Calculated properties

VTi$_{2}$ZrC$_{4}$ (C2/m) by DFT (PBEsol) => atomic volume 10.3 Å3/atom
barium zinc oxide (P3$_{1}$21), -1.6% (10$\bar{1}$0) biaxial strain by DFT (PBEsol) (remark: doubtful) => reciprocal of the direction-averaged inverse hole effective mass 2.712 mₑ
antifluorite dimagnesium germanide (Fm$\bar{3}$m), -1% [001] uniaxial strain by mTASK => median of the energy distribution of optical transitions 4.424 eV
C$_{4}$H$_{3}$IN$_{2}$ (Pnma) by rVV10 => B$_{0}$ 15 GPa
WMo8 (I4/mmm) by vdW-DF3-opt1 => mean density of states in a window of roughly ±0.2 eV centred on E$_{F}$ 0.629 states/eV per atom
platinum manganese (Pmma) by DFT (PBEsol) => atomic volume 14.3 Å3/atom [lab value: MnPt (P4/mmm): volume = 14.66 Å³/atom (diffraction)]
C10H22MgN4O16P4 (P-1), at 8 GPa by r2SCANh => calculated electronic band gap 5.29 eV
Hf$_{4}$O$_{4}$TeS$_{3}$ (I4mm) by DFT (r2SCAN) => lowest photon energy hν with α ≥ 10 μm⁻¹ 2.842 eV, reflectance R at λ = 589 nm 25.22 %, real part of the complex refractive index at 589 nm 3.016, imaginary part of the refractive index at 589 nm 0.062, real part of the complex refractive index at 193 nm 2.447, imaginary part of the refractive index at 193 nm 1.786
zincblende SnGe by PET-OMat-S (machine-learned potential) => B$_{0}$ 43 GPa
Sn$_{4}$SbAs$_{2}$ (P1) by hybrid DFT (HSE06) => mean density of states in a window of roughly ±0.4 eV centred on E$_{F}$ 0.286 states/eV per atom
Sn$_{3}$Cu$_{2}$Ag$_{2}$Pd$_{5}$ (Imm2) by DFT (PBEsol) => mean density of states in a window of roughly ±0.4 eV centred on E$_{F}$ 0.385 states/eV per atom
rock-salt InAs (Fm-3m), on the lattice of InP by DFT (r2SCAN) => elastic modulus C$_{44}$ 24.66 GPa, polycrystalline Poisson's ratio ν (Hill average) 0.335, v$_{L}$ (polycrystal) 4.747 km/s, shear sound speed (polycrystalline) 2.363 km/s, Debye characteristic temperature from elastic data 287.2 K [lab value: unstrained InAs (F-43m): Poisson's ratio = 0.3, longitudinal speed of sound = 4.35 km/s, transverse speed of sound = 2.35 km/s; unstrained InAs (sphalerite, F-43m): Debye temperature = 249 K (0 K)]
Co$_{7}$Ti$_{3}$ (C2/m), P = 10 GPa by SevenNet-0 (machine-learned potential) => atomic volume 11.3 Å3/atom
zinc aluminum selenide (R$\bar{3}$m) by r2SCAN+rVV10 => CBM effective mass 0.37 mₑ
Ni2In-type dicobalt germanide by DFT (r2SCAN) => atomic volume 11.2 Å3/atom
Pt$_{3}$Co (P4/nmm) by PET-OMat-S (machine-learned potential) => min. optical phonon freq. at Γ (imag. as negative) 40.38 1/cm